Computed values

With the RPA on formation and cohesion (on r²SCAN's orbitals), we obtain for L12 Pt3Sn in Pm-3m (remark: from white Sn) a formation energy from exact exchange plus RPA correlation (EXX+RPA) of -0.47 eV atom⁻¹. Measurements on it find a formation enthalpy of -200 kJ/mol (give or take 0.022, at 298 K, by direct calorimetry).